r²SCAN+U predicts that lithium cerium yttrium fluoride (Li₂CeYF₈) (I4̄, No. 82) has a volume of 12.7 A^3/atom.

r2SCAN meta-GGA gives the Cr-Pd-In compound CrPd₁₂In₃ (P4/mmm, No. 123) a volume of 15.7 A^3/atom.

r2SCAN meta-GGA gives calcium aluminum antimonide (Ca₆Al₂Sb) (Immm, No. 71) a volume of 32.0 A^3/atom.

r2SCAN meta-GGA predicts that Nb3W4Mo (P4/mmm) has a volume of 16.5 A^3/atom.

r2SCAN meta-GGA gives the Y-Sc-Ag compound YSc₂Ag₂ (Cmcm, No. 63) a volume of 22.5 A^3/atom.

r²SCAN+U gives lithium molybdenum oxide (LiMo₃O₈) (C2/m, No. 12) a volume of 13.7 A^3/atom.

r2SCAN meta-GGA gives the Co-Ni-Pt compound Co₄Ni₄Pt₅ (I4/m, No. 87) a volume of 12.7 A^3/atom.

r2SCAN meta-GGA gives hafnium aluminum silicide (HfAlSi) (Cmcm, No. 63) a volume of 16.4 A^3/atom.

r2SCAN meta-GGA gives the Zr-Pd-Zn compound ZrPd₃Zn₂ (P3̄m1, No. 164) a volume of 15.5 A^3/atom.

r2SCAN meta-GGA predicts that Ag6AuIn (P4/mmm) has a volume of 17.8 A^3/atom.

r2SCAN meta-GGA predicts that NaNbO₂F₂ (P2₁/c, No. 14) has a volume of 13.2 A^3/atom.

r2SCAN meta-GGA predicts that the Sr-Zn compound SrZn₅ (Pnma, No. 62) has a volume of 18.7 A^3/atom. In the lab, it shows a volume of 19.59 Å³/atom (diffraction).